compound  symmetry  case  method  remark  calculated energy gap [eV]  measured
NiAs-type NbS  -  -  HSEsol  -  0.00  -
WScLaO₆  P312  -  DD-RSH-CAM  -  5.89  -
WSTe  Aem2  -  HSE  -  0.00  -
Sr3Fe2SnSe9  P-3m1  -  HSE  -  0.00  -
Cu₂Rh₃  R3̄m  -  optPBE-vdW  -  0.00  -
PtTbP  F4̄3m  -  HSE  doubtful  0.44  -
C8H24Cl2AgN4O8  P-1  -  HSE06+D3(BJ)  doubtful: the cells may be in different spin or electronic states, so their differences needn't come from the stated change  0.00  -
Nb2GaC  R3m  -  PBEsol+DMFT  -  0.00  -
CuPS3  P1  -  HSE  -  1.46  CuPS3 (P42/mnm): band gap = 2.2 eV (298 K, UV-vis diffuse reflectance)
Ag₃Cu₂Pd₂  Cm  +2% biaxial strain in the (010) plane  r²SCAN  -  0.00  -
Ni₂PtCo₂Mn₃  Fmm2  +2.4% biaxial strain in the (001) plane, other dimensions held  r²SCAN  doubtful: it relaxed to a cell whose proportions differ from the given one's by over 8%  0.00  -
In₄AuPdSr₂  Amm2  -  HISS  -  0.00  -
C₁₀H₈N₆  P2₁  at 1.5 GPa  r2SCAN+D3(BJ)  -  3.96  -
K2ScInO4  P-6m2  +1% biaxial strain in the (0001) plane  HSE  -  3.89  -
AlB2-type NbB2  P6/mmm  +2.4% biaxial strain in the (10-10) plane  rSCAN  -  0.00  unstrained NbB2 (AlB2 type, P6/mmm): band gap = 0 eV (a metal, no gap)
Al₃N₂As  I4̄m2  +1.5% biaxial strain in the (001) plane, other dimensions held  GGA-PBEsol  -  0.00  -
InAgTeSe  P1  P1 order with 58% unlike pairs  GGA-PBEsol  -  0.00  -
ScSiS₃  R3̄  on the lattice of ScSiSe3  CAM-B3LYP  -  5.05  -
MgCePO  R3̄m  -  GGA-PBEsol  -  0.00  -
AlTaK₂O₆  Fm3̄m  -1.5% uniaxial strain along [001]  LDA  -  0.00  -
SiSSe  P222₁  -  DD-RSH-CAM  -  2.88  -
Cr  Im3̄m  +1% biaxial strain in the (001) plane, other dimensions held  OFR2  -  0.00  unstrained Cr (bcc, Im-3m): band gap = 0 eV (a metal, no gap)
ordered RuAs₁.₅P₀.₅  Pm  +2.4% biaxial strain in the (001) plane  HSE  -  0.76  -
epsilon-FeSi  P2₁3  -  WC  doubtful: the gap is so narrow that the bands may be crossed or inverted  0.14  band gap = 0.06 eV (B20, approximate value)
GaIn₅As₃Sb₃  Pmm2  -  WC  -  0.00  -
GeSbTe3  R-3  -  HSE06+D3(BJ)  -  0.35  -
Ta2Co3Al3  P4mm  -  r²SCAN  -  0.00  -
NiFe₃  P6₃/mmc  at 8 GPa  vdW-DF-cx  -  0.00  -
RhCdTe  F4̄3m  -  SOGGA  -  0.00  -
C₆H₈N₂O₂  P2₁/c  -  HSE06+D3  -  3.26  -
scheelite-type VLuO₄  I4₁/a  -3.6% biaxial strain in the (110) plane  revTPSS  -  2.44  unstrained VLuO4 (I41/amd): band gap = 3.8 eV (single crystal)
In₂Zr₆N  P4/mmm  -  HSE  -  0.00  -